Computed values

Task: estimate the HSE06 result for a 2D slab of InSbSe2Te (two layers, parallel, Te over a deeper Se) (remark: doubtful: the step to a band edge, which was taken from another method's bands, may not hold here).
Answer: ionization potential 5.9 eV

Q: What does r2SCAN give for TiCoPtAl [Pmmm]?
A: The volume is 14 Å³/atom.

Q: What does r2SCAN+rVV10 give for ordered Hf0.5Ti0.5N [C2/m] (remark: doubtful: it includes the strain energy of another functional's geometry)?
A: The formation energy is -2.0 eV/atom.

Task: estimate the PBE result for NbTaAsP [Pm] (2 + 2 superlattice).
Answer: formation energy -0.8 eV/atom

Q: What does PBEsol+SOC give for PbSiCSn [Pmn2_1]?
A: The calculated band gap is 0.0 eV.

Q: What does HSE06 give for a sheet of Bi2Te2Se (two layers, parallel, Te over Te)?
A: The calculated smallest direct gap is 1.266 eV.

Task: estimate the Stillinger-Weber (force field) result for wurtzite HgTe.
Answer: volume 34 Å³/atom
Measurements on HgTe (F-43m) find a volume of 33.50 Å³/atom (diffraction).

Q: What does r2SCAN+D3(BJ) give for MoTiSe4 [P-6m2]?
A: The lattice constant a is 3.386 Å, the lattice constant c is 12.81 Å, the density is 6.000 g/cm³, the mean distance to the nearest neighbour is 2.542 Å and the mean distance from Mo to its 6 nearest neighbours is 2.544 Å.

Q: What does SevenNet-l3i5 (machine-learned potential) give for AuLiMg2 [Fm-3m] (1 + 1 superlattice)?
A: The formation energy is -0.5 eV/atom.

Task: estimate the r2SCAN+D4 result for HgCdSSe [R3m].
Answer: formation energy -0.5 eV/atom

Task: estimate the PBEsol result for BaSrMoWO6 [P4mm] (1 + 1 superlattice).
Answer: volume 13 Å³/atom

Task: estimate the r2SCAN+D3(BJ) result for a 2D slab of ordered InSe0.5S0.5 (two layers, turned 180°, S over Se).
Answer: binding energy of the two layers 0.152 J/m²

Task: estimate the PBEsol result for Ga6P5As [Cm].
Answer: density 4.380 g/cm³, mean distance to the nearest neighbour 2.358 Å, lattice constant a 6.701 Å, lattice constant b 11.61 Å, lattice constant c 6.701 Å and β of the conventional cell 109.5 °

Task: estimate the LAK result for ordered Ta0.5Nb0.5C [Pmm2].
Answer: density of states within about 0.4 eV of the Fermi level 0.707 states/eV per atom

Q: What does PET-OMAD-S (machine-learned potential) give for Sc2AlN3 [Immm]?
A: The formation energy is -1.8 eV/atom.

Q: What does PET-OMAD-S (machine-learned potential) give for AlAgSeS [P-4] (2 + 2 superlattice)?
A: The shear modulus (Hill average) is 17.89 GPa and the Young's modulus (Hill average) is 49.09 GPa.

Task: estimate the PBE result for Ti2ZrHfN2 [P2_1] (2 + 2 superlattice).
Answer: density 7.687 g/cm³, mean distance to the nearest neighbour 2.149 Å, lattice constant a 5.215 Å, lattice constant b 5.150 Å, lattice constant c 6.329 Å and β of the conventional cell 90.01 °

Task: estimate the PBE result for Zn2AuAgCo4 [P2/m] (1 + 1 superlattice).
Answer: magnetic moment 0.8 μB/atom

Task: estimate the rev-vdW-DF2 result for a 2D slab of MoTe2 (two layers, turned 180°, Te over Te).
Answer: lattice constant a 3.545 Å, mean distance to the nearest neighbour 2.736 Å, height between the outermost atoms 11.44 Å and spacing of the two layers' centres 7.806 Å

Task: estimate the PBEsol result for TiWAlC [P63mc].
Answer: calculated band gap 0.0 eV

Task: estimate the PBEsol result for W2VNbGe4Si4 [Pmmm] (1 + 1 superlattice).
Answer: density of states within about 0.4 eV of the Fermi level 0.320 states/eV per atom

Q: What does PBEsol give for paraelectric TaLiO3?
A: The formation energy is -2.8 eV/atom.
In experiments on TaLiO3 (hexagonal, R3c), the formation enthalpy is -1419.2 kJ/mol (298 K).

Task: estimate the WC result for AgAl [Pmma] (3 + 3 superlattice).
Answer: density of states within about 0.4 eV of the Fermi level 0.268 states/eV per atom

Task: estimate the PBE+D3(BJ) result for WNbS2Te2 [R3m] (1 + 1 superlattice) (remark: doubtful).
Answer: density of states within about 0.4 eV of the Fermi level 0.449 states/eV per atom

Q: What does HSEsol give for a 2D slab of ZrSeTe (two layers, parallel, Te over a hollow)?
A: The calculated band gap is 0.6 eV.

Task: estimate the r2SCAN+D3(BJ) result for a 2D slab of WSTe (two layers, turned 180°, S over W).
Answer: binding energy of the two layers 0.456 J/m²

Task: estimate the MACE-MPA-0+D3(BJ) (machine-learned potential) result for a 2D slab of Sb2SeTe2 (two layers, parallel, Te over Te).
Answer: binding energy of the two layers 0.498 J/m²

Task: estimate the HSE06 result for a sheet of ScSbTe3 (two layers, parallel, Te over Sb) (remark: doubtful: the step to a band edge, which was taken from another method's bands, may not hold here).
Answer: ionization potential 3.6 eV

Q: What does PBEsol give for LiAgTa2O6 [R-3] (2 + 2 superlattice)?
A: The density is 8.372 g/cm³, the mean distance to the nearest neighbour is 2.023 Å, the lattice constant a is 5.339 Å, the lattice constant c is 27.61 Å, the mean distance from Ag to its 3 nearest neighbours is 2.284 Å and the mean distance from Li to its 3 nearest neighbours is 2.124 Å.

Task: estimate the rev-vdW-DF2 result for a 2D slab of CoTe2.
Answer: lattice constant a 3.595 Å, mean distance to the nearest neighbour 2.543 Å and height between the outermost atoms 2.939 Å

Task: estimate the PBEsol0 result for Ge2N2O [Cmc2_1].
Answer: calculated band gap 4.7 eV

Q: What does r2SCAN give for CuNiCo [P3m1]?
A: The magnetic moment is 0.8 μB/atom.